Calculated properties

## monoclinic MgBe2S3 (Cc)
LC-ωPBE results
calculated minimum direct band gap: 9.202 eV
median ħω of optical transitions: 13.26 eV

## cubic Zn4P6N12S (I-43m)
hybrid DFT (HSE06) results
calculated minimum direct band gap: 6.002 eV
reciprocal of the direction-averaged inverse hole effective mass: 1.964 m_0

## orthorhombic Y3InS6 (Cmc21), -2.25% axial strain in the [100] direction
hybrid DFT (HSE06) results
calculated minimum direct band gap: 3.105 eV
energy relative to the unstrained structure: 4.668 meV per atom
uniaxial stress σ (positive in tension): -2.775 GPa

## triclinic ZrSeTe (P1)
M11-L results
calculated minimum direct band gap: 0.296 eV

## triclinic C20H17ClN2O4 (P1), under 2 GPa pressure
PBEsol0 results
calculated minimum direct band gap: 4.869 eV

## orthorhombic C4H10N2O4 (Pccn)
HSE06+D3(BJ) results
calculated minimum direct band gap: 7.020 eV

## SrSnSe2 (Pmc21)
DFT (r2SCAN) results
calculated minimum direct band gap: 0.451 eV

## trigonal GaAl2P3 (P3m1), -0.8% axial strain in the [0001] direction
WC results
calculated minimum direct band gap: 1.937 eV

## C7H9NO6S (P-1), at 1 GPa
LC-ωPBE results
calculated minimum direct band gap: 9.377 eV

## monoclinic Sr4SbPBr2 (P21/m)
AM05 results
calculated minimum direct band gap: 1.231 eV

## rhombohedral Be2Zn3S5 (R3m), lattice parameters set to Be2Zn3Se5 values
hybrid DFT (HSE06) results
calculated minimum direct band gap: 3.267 eV

## trigonal Zn4S2SeTe (P3m1)
HSE06@PBE results
calculated minimum direct band gap: 1.109 eV

## monoclinic Hg2Be3Se3Te2 (Cm), +2% axial strain in the [010] direction
evGW0@r²SCAN results
calculated minimum direct band gap: 1.719 eV

## Cd2Zn5S4Se3 (R3m)
DFT-LDA results
calculated minimum direct band gap: 0.734 eV

## trigonal Mg3Zn3Se2Te4 (P3m1)
DFT (PBEsol) results
calculated minimum direct band gap: 1.359 eV

## KSbF6 (Fm-3m), +1.5% uniaxial strain along [001], other dimensions held
HSE06@PBE results
calculated minimum direct band gap: 7.811 eV

## monoclinic KBrCl6 (C2/m)
revPBE0 results
calculated minimum direct band gap: 4.132 eV

## monoclinic Cu2CdGeSe2Te2 (C2)
mBJ results
calculated minimum direct band gap: 0.542 eV

## tetragonal SnGe4S2Te3 (I4mm)
DFT (PBEsol) results
remark: doubtful: the gap is so narrow that the bands may be crossed or inverted
calculated minimum direct band gap: 0.172 eV

## NaYbO2 (R-3m)
DSH results
remark: 4f levels left out
calculated minimum direct band gap: 7.393 eV
experimental value: band gap 4.5 eV (optical absorption)

## B7NP6 (R3m)
vdW-DF2 results
calculated minimum direct band gap: 1.144 eV

## monoclinic Ag2Al2S3Te (C2), -0.8% axial strain in the [001] direction
DFT-LDA results
calculated minimum direct band gap: 1.385 eV

## LiAs3O8 (C2/m), -3% biaxial strain in the (001) plane
DD-r²SCANH results
calculated minimum direct band gap: 4.981 eV

## orthorhombic AuAlSTe (I212121)
hybrid DFT (HSE06) results
calculated minimum direct band gap: 1.142 eV